DFT results

Crystal, Symmetry, Case, Functional, Remark, Result, lab value
ScPdCu3Ni, "R3m, rhombohedral", "biaxial ε∥ = +1.5%, (0001) plane", GGA-PBEsol, -, density of states within about 0.2 eV of the Fermi energy 0.467 states/eV per atom; strain energy 4.772 meV per atom; average in-plane stress (σxx + σyy)/2 (tensile > 0) 3.857 GPa, -
Y3Fe2Au, "P4/mmm, tetragonal", keeping the Y3Ru2Au lattice, DFT-LDA, -, density of states within about 0.2 eV of the Fermi energy 1.372 states/eV per atom; electron spin polarization in an energy window around EF -54.84 %; maximum local spin moment 1.424 Bohr magnetons, -
Mn2Pd4InAs, "R-3m, rhombohedral", keeping the Mn2Pd4InSb lattice, GGA-PBEsol, -, density of states within about 0.2 eV of the Fermi energy 0.459 states/eV per atom; electron spin polarization in an energy window around EF -22.51 %; maximum local spin moment 4.011 Bohr magnetons, -
Cu3SbSe4, I-42m, -2.25% biaxial strain in the (110) plane, BEEF-vdW, -, density of states within about 0.2 eV of the Fermi energy 0.297 states/eV per atom, -
BaIrGa2, "Cmcm, orthorhombic", -, LAK, doubtful, density of states within about 0.2 eV of the Fermi energy 0.452 states/eV per atom, -
Po, R-3m, -, GGA-PBEsol, -, density of states within about 0.2 eV of the Fermi energy 0.572 states/eV per atom; average Fermi velocity 15.86 10⁵ m/s, -
Mn3Ge, "Pm-3n, cubic", keeping the Mo3Ge lattice, PBEsol+SOC, -, density of states within about 0.2 eV of the Fermi energy 1.263 states/eV per atom; maximum local spin moment 3.176 Bohr magnetons; largest orbital moment magnitude on any atom 0.007 Bohr magnetons, "unstrained Mn3Ge (hexagonal, breathing kagome, P63/mmc): ordered moment = 2.2 μB (for Mn, 10 K, polarized neutron diffraction)"
TaMo2S3Se3, "Cm, monoclinic", -, r²SCAN+D3(BJ), -, density of states within about 0.2 eV of the Fermi energy 0.321 states/eV per atom, -
InB3P3As, Cm, -, GGA-PBEsol, -, density of states within about 0.2 eV of the Fermi energy 0.065 states/eV per atom, -
BaAg2Ga3, "P6/mmm, hexagonal", -, r²SCAN, -, density of states within about 0.2 eV of the Fermi energy 0.322 states/eV per atom, -
YbPdAs, "P-62m, hexagonal", P = 6 GPa, LDA (VWN), -, density of states within about 0.2 eV of the Fermi energy 2.037 states/eV per atom, -
Zr2TiGe2, P4/mbm, -, optB86b-vdW, -, density of states within about 0.2 eV of the Fermi energy 1.034 states/eV per atom, -